Computed values

orthorhombic Ca3Ti2O7 (Pbcn, no. 60); r²SCAN; theoretical VBM–CBM gap: 2.99 eV [expt.: Ca3Ti2O7 (Cmc21): band gap 3.94 eV (single crystal, 300 K, optical absorption)]
tetragonal Sr3RuO5 (P4/mbm, no. 127); r²SCAN; theoretical VBM–CBM gap: 0.00 eV
tetragonal ZnAl2GeSb4 (I-42m, no. 121); HSE06+D3; theoretical VBM–CBM gap: 0.90 eV
Cu8Zn3GeS12 (Cm); r²SCAN; theoretical VBM–CBM gap: 0.00 eV
rhombohedral LiAlW4Si7N16 (R3m, no. 160); HSE06; theoretical VBM–CBM gap: 2.45 eV
In6Ga2SeS7 (R3m); DD-r²SCANH with spin-orbit coupling; theoretical VBM–CBM gap: 2.15 eV
hexagonal tungsten sulfoselenide (WSeS) (P-6m2, no. 187); r²SCAN+rVV10; theoretical VBM–CBM gap: 0.85 eV [expt.: WSeS (P3m1): optical gap 1.89 eV (film, 1 layer, 4 K, reflectance contrast and photoluminescence)]
monoclinic ZnIn2TeS3 (P2/m, no. 10); r²SCAN+rVV10; theoretical VBM–CBM gap: 1.27 eV